Simulation summary

CuPt-ordered InGaP2 [R3m, #160] by AM05 (remark: without LO-TO splitting) => top zone-centre optical mode 351 cm⁻¹; vs experimental value: InGaP2 (alloy, F-43m): highest zone-centre phonon = 372 cm⁻¹ (infrared transmission)